Simulation summary

Pt3TlB2 (P6/mmm, no. 191) was studied in PBEsol, where its theoretical density equals 15.47 g/cc and its density of states at the Fermi level equals 0.27 per eV per atom.
Within r2SCAN+rVV10, NaTlRe2O8 (P-3m1, no. 164) is found to have a theoretical density of 5.37 g/cc, a decomposition energy (negative if stable) of 38 meV per atom and an E_coh per atom of 5.31 eV per atom.
Within r2SCAN, RbSrAu4 (P6/mmm, no. 191) is found to have a V/N of 28.0 Å3/atom.
Within derived from perturbation theory for the dielectric response (r2SCAN), AuOCl (P21/c, no. 14) is found to have a Δn (in-plane) of 0.321.
Within linear response in r2SCAN, Nb12AlSiSb2 (Fm-3, no. 202) is found to have an electron-phonon coupling constant λ (r2SCAN) of 1.19.
Within r2SCAN+rVV10, K2ZrP2 (Ibam, no. 72) is found to have a ΔH_f of -0.84 eV per atom.
Within r2SCAN+rVV10, TaBO4 (I41/amd) is found to have a static ε_r of 14.1.
BeP2O6 (Aea2) was studied in r2SCAN, of the electrons alone, at long wavelengths, where its refractive index anisotropy (Δn) equals 0.013 and its real part of the refractive index equals 1.436.
Within r2SCAN+rVV10, Li2BeF4 (R-3, no. 148) is found to have a ΔH_f of -3.35 eV per atom. Measurements on it find a formation enthalpy of -2274 kJ/mol (298 K).
Within r2SCAN, from the Fermi surface, AuZn2 (Cmcm, no. 63) is found to have a mean plasma frequency of 8.33 eV.
Within r2SCAN, Be3WN4 (I-42m, no. 121) is found to have a maximum directional lattice thermal conductivity at 300 K from the Boltzmann transport equation with r2SCAN of 54.27 W/m-K, a Λ_50 at 300 K (phonon BTE, r2SCAN) of 180.1 nm, a directionally averaged lattice thermal conductivity κ_l at 300 K for a monoisotopic composition (Peierls–Boltzmann equation, r2SCAN) of 55.49 W/m-K and a fractional four-phonon contribution to the inverse lifetime of heat-carrying phonons at 300 K from Boltzmann transport theory at the r2SCAN level of 3 %.
Within r2SCAN+rVV10, LiLaSe2 (I41/amd, no. 141) is found to have a min. optical phonon freq. of 53 cm⁻¹, a maximum phonon frequency ω_max at Γ (with NAC) of 259 cm⁻¹ and a frequency ω for in-phase motion of lithium and its periodic copies of 129 cm⁻¹.
Ca2Pd3PtAs3 (Imm2) was studied in r2SCAN, where its V/N equals 19.7 Å3/atom.
KZn2ScTe4 (C2/m) was studied in r2SCAN, of the electrons alone, where its real part of the refractive index equals 2.607 and its refractive index anisotropy (Δn) equals 0.668.
TlCu2S2 (I4/mmm) was studied in r2SCAN+rVV10, where its calculated energy gap equals 0.00 eV.
tetragonal BiOI (P4/nmm, no. 129) was studied in r2SCAN, where its V/N equals 25.7 Å3/atom. In experiments on it, the volume is 24.34 Å³/atom (295 K, diffraction).